How well do first-principles methods describe AmI3O9 (P21/c)?

Volume
- calculated, DFT-r2SCAN: 15.38 Å³/atom
- expt.: 15.39 Å³/atom (203 K, diffraction)
- expt.: 15.85 Å³/atom (293 K, diffraction)